Compound, Symmetry, System, Theory, Remark, Result, measured
Cd2Hg4SeS5, Cm, -, MACE-MPA-0+D3(BJ) (machine-learned potential), -, V/N 26.4 A^3/atom, -
AsNO, P32, -, r2SCAN, -, "softest optical mode frequency at q = 0 (negative if unstable) 139.8 cm-1; Tr(κ_L)/3 at 300 K 11.56 W/m-K; κ_L (⊥ c, 300 K) 8.758 W/m-K; c-axis phonon thermal conductivity κ_ph at T = 300 K 17.16 W/m-K; average lattice thermal conductivity of the isotopically pure crystal at 300 K 11.56 W/m-K", -
Zr3SiSe, Cmcm, biaxially strained by +1.6% in the (001) plane, LDA, -, density of states within about 0.2 eV of the Fermi energy 0.707 states/eV per atom, -
HfTi2NbN4, Pmm2, on the lattice of HfZr2NbN4, r2SCAN, -, density of states within about 0.2 eV of the Fermi energy 0.488 states/eV per atom, -
Ta3In, P4/mmm, -, vdW-DF3-opt1, -, computed electronic band gap 0.00 eV, -
TaPd2Ni, P4/mmm, -, r2SCAN, -, crystallographic density D_x 13.13 g cm⁻³; mean nearest-neighbour distance 2.708 angstrom; lattice constant a 3.830 angstrom; cell parameter along the c axis 3.901 angstrom; average of the 12 shortest interatomic distances from the Pd site 2.725 angstrom, -
cadmium indium selenide, P-42m, -, HSE06, -, computed lowest direct bandgap 1.784 eV, smallest direct gap 1.72 eV (photocurrent spectral response in a photoelectrochemical cell)
Ga2AlSb3, Cmc21, -, PBEsol+D3, doubtful: it includes the strain energy of another functional's geometry, formation enthalpy -0.11 eV atom⁻¹, -